AsCdPPb [I2₁2₁2₁] (1/1 superlattice) was studied in PET-MAD-S 1.6 (machine-learned potential), where its enthalpy of formation equals -0.02 eV per atom.
Within PET-OMat-S (machine-learned potential), BiCo₂In₂Ni₂Sb [Pm] (1/1 superlattice) is found to have an enthalpy of formation of 0.02 eV per atom.
Within GW (G0W0 from HSE06), tin diselenide [I4̄2d] is found to have a theoretical band gap of 2.84 eV. Experimentally, SnSe2 (P-3m1) has a band gap of 1.31 eV (indirect absorption edge at 5-300 K).
Cu₂NbTi₃ [P4/mmm] was studied in HSE (remark: doubtful: it includes the strain energy of another functional's geometry), where its enthalpy of formation equals 0.09 eV per atom.